Computed values

Ni2CuAl [Pmmm] by LDA (remark: doubtful: it includes the strain energy of another functional's geometry) -> E$_f$ -0.39 eV per atom; vs measured: Ni2CuAl (alloy, Pm-3m): formation enthalpy = -155.6 kJ/mol (high-temperature direct reaction calorimetry)
CuPdMnGe$_2$ [I$\bar{4}$m2, #119] by LDA -> E$_f$ 0.15 eV per atom